Q: What does PBEsol give for spinel Sn3N4 (space group Fd-3m) (at p = 3 GPa)?
A: The average volume per atom is 13 Å³/atom.

Q: What does PBEsol give for stibiocolumbite (SbNbO4) ((001) plane strained biaxially by -0.5%)?
A: The average volume per atom is 13 Å³/atom.
When unstrained SbNbO4 (Pna21) is measured, the volume is 13.47 Å³/atom (diffraction).

Q: What does PBE give for HfTiSi2C4 (space group P3m1)?
A: The average volume per atom is 13 Å³/atom.

Task: estimate the SevenNet-0 (machine-learned potential) result for Sr2Zr2O3Se3 (space group Pmmm).
Answer: average volume per atom 22 Å³/atom

Q: What does PET-OMat-S (machine-learned potential) give for rutile TeO2?
A: The average volume per atom is 15 Å³/atom.
When it is measured, the volume is 14.50 Å³/atom (diffraction).

Q: What does PET-MAD-S 1.6 (machine-learned potential) give for WGeSi (space group I4mm) ((001) plane strained biaxially by -1.5%)?
A: The average volume per atom is 14 Å³/atom.

Q: What does MS2 give for wurtzite CuI (space group P63mc) (+3% uniaxial strain along [0001])?
A: The average volume per atom is 27 Å³/atom.
In experiments on unstrained CuI (P63mc), the volume is 28.51 Å³/atom (diffraction).

Q: What does PBE+D3(BJ) give for the hafnium zirconium sulfide Hf3ZrS8 (space group C2/m)?
A: The average volume per atom is 22 Å³/atom.